First-principles data

## Ba4Ag3Ge20 [Pm-3n]
optB86b-vdW results
V/N: 24 Å3/atom
expt.: volume = 23.59 Å³/atom (diffraction)

## Cu2PbO2 [C2/c]
revPBE+D3 results
V/N: 15 Å3/atom
expt.: volume = 15.08 Å³/atom (diffraction)

## Na2Ti2As2O [I4/mmm]
LAK results
V/N: 18 Å3/atom

## NiYGe3 [Cmmm]
BLYP results
V/N: 19 Å3/atom